r2SCAN+rVV10 predicts that tetragonal Hf1 O8 Sn3 (I-42m, #121) (under 2.5 GPa) has a calculated smallest direct gap of 2.733 eV.
PBE0@PBE predicts that monoclinic Na3 S1 Se5 Y3 (Cm, #8) (under 2 GPa) has a calculated smallest direct gap of 4.017 eV.
HSE06@PBE predicts that Li3Te4TaO12 (P1) has a calculated smallest direct gap of 4.394 eV.
PBEsol gives B3 AlSb (biaxially strained by -1.5% in the (001) plane) a calculated smallest direct gap of 1.517 eV. In the lab, AlSb (F-43m) shows a smallest direct gap of 2.22 eV (single crystal, 300 K, p-type, electroreflectance).
HSE06 gives Nb2O5 (Pmmn) a calculated smallest direct gap of 4.020 eV. Experiment gives Nb2O5 (orthorhombic, Pbam) a band gap of 3.5 eV.
HSE06 predicts that polar orthorhombic HfO2 (Pca21, #29) has a calculated smallest direct gap of 6.240 eV. Experimentally, HfO2 (monoclinic, P21/c) has a smallest direct gap of 5.61 eV (powder, 300 K, diffuse reflectance).
PBE predicts that Y2ScInN4 (R3m) has a calculated smallest direct gap of 1.540 eV.
PBEsol gives trigonal Ag1 I2 K1 (P-3m1, #164) a calculated smallest direct gap of 2.277 eV.
GW (G₀W₀@PBE) predicts that 2H delafossite CuAlO2 (biaxially strained by -3.6% in the (0001) plane) has a calculated smallest direct gap of 3.318 eV.
PBE+SOC predicts that Bi2O2S (I4/mmm) has a calculated smallest direct gap of 1.392 eV.
PBE gives Pb3Hf2TiO9 (P4/mmm) (at 8 GPa) a calculated smallest direct gap of 1.727 eV.
HSE06+D4 gives delafossite AgInO2 (-3.6% biaxial strain in (10-10), no Poisson relaxation) a calculated smallest direct gap of 3.022 eV. As measured, unstrained AgInO2 (3-layer polytype, R-3m) has a smallest direct gap of 3.0 eV (powder, diffuse reflectance).
HSE06 predicts that raspite (PbWO4) (P21/c) (+1% uniaxial strain along [100]) has a calculated smallest direct gap of 3.693 eV. When unstrained PbWO4 (P21/c) is measured, the optical gap is 3.75 eV (6 K, exciton band from reflectance with Kramers-Kronig analysis).
HSE06@PBE gives hexagonal Al2 S1 Se1 (P-6m2, #187) (+4.5% biaxial strain in (0001), no Poisson relaxation) a calculated smallest direct gap of 2.311 eV.
HSEsol gives orthorhombic Bi1 Cl2 Cu1 Se1 (Cmcm, #63) (biaxially strained by +2.4% in the (001) plane) a calculated smallest direct gap of 1.633 eV. Experiment gives unstrained Bi1 Cl2 Cu1 Se1 (Pnma) a band gap of 1.33 eV (powder, 300 K, diffuse reflectance).
PBE0 predicts that trigonal Al2 Cd1 O6 Sn1 (P-3m1, #164) has a calculated smallest direct gap of 1.131 eV.